Calculated properties

DFT-r2SCAN run on Al₂In₃Ta₃ (P6̄2m) finished: formation energy from the elements = 0.1 eV atom⁻¹
SOGGA run on Mo₂N₃Ti₂ (C2/m) finished: mean density of states in a window of roughly ±0.2 eV centred on E_F = 0.507 states/eV per atom
sX-LDA run on AuBrRb₂ (R3m) finished: calculated smallest valence-to-conduction band gap at the same k-point = 2.921 eV
PET-OMAD-S (machine-learned potential) run on Pb₆SSe₅ (C2/m) finished: mean atomic volume = 28 A^3/atom
r²SCAN+D3(BJ)+SOC run on Hf2SnS6 (P-3m1) finished: mean atomic volume = 23 A^3/atom
HISS run on C₂SiTi₄Zn (P6̄m2) finished: mean density of states in a window of roughly ±0.2 eV centred on E_F = 0.299 states/eV per atom
WC run on TiNb3Pd8 (Immm) finished: mean density of states in a window of roughly ±0.4 eV centred on E_F = 0.628 states/eV per atom
r²SCAN+SOC run on PdPtSb₂ (P3̄m1) finished: mean density of states in a window of roughly ±0.2 eV centred on E_F = 0.452 states/eV per atom
AK13 run on CsO₆TaTe (P312) finished: mean high-frequency relative permittivity = 2.987, isotropically averaged refractive index n(λ → ∞) = 1.728, signed birefringence (n_ε − n_ω) = -0.301
rVV10 run on 1T-palladium diselenide, external pressure of 1 GPa (remark: without LO-TO splitting) finished: top zone-centre optical mode = 210 cm^-1 [lab value: PdSe2 (orthorhombic puckered pentagonal layered, Pbca) at ambient pressure: highest zone-centre phonon 271.5 cm⁻¹ (300 K, Raman)]
DFT-PBEsol run on Hf₃O₈Pb (Immm), under biaxial strain of -3% in the (001) plane, other dimensions fixed finished: ε_s = 25
DFT-PBEsol run on MnTe₄Zn₃ (P4̄2m) finished: formation energy from the elements = -0.3 eV atom⁻¹
SevenNet-l3i5 (machine-learned potential) run on As₁₀P₂Ru₃ (P1̄) finished: formation energy from the elements = -0.2 eV atom⁻¹
PET-MAD-S 1.6 (machine-learned potential) run on AgF₈LaSr₂ (I4/mmm) finished: B_0 = 72 GPa
PET-MAD-S 1.6 (machine-learned potential) run on PdPtRuW (Pmmm) (remark: without LO-TO splitting) finished: top zone-centre optical mode = 227 cm^-1
DFT (LDA) run on Nb4Ni (Fmmm), at 12 GPa finished: calculated bandgap = 0.0 eV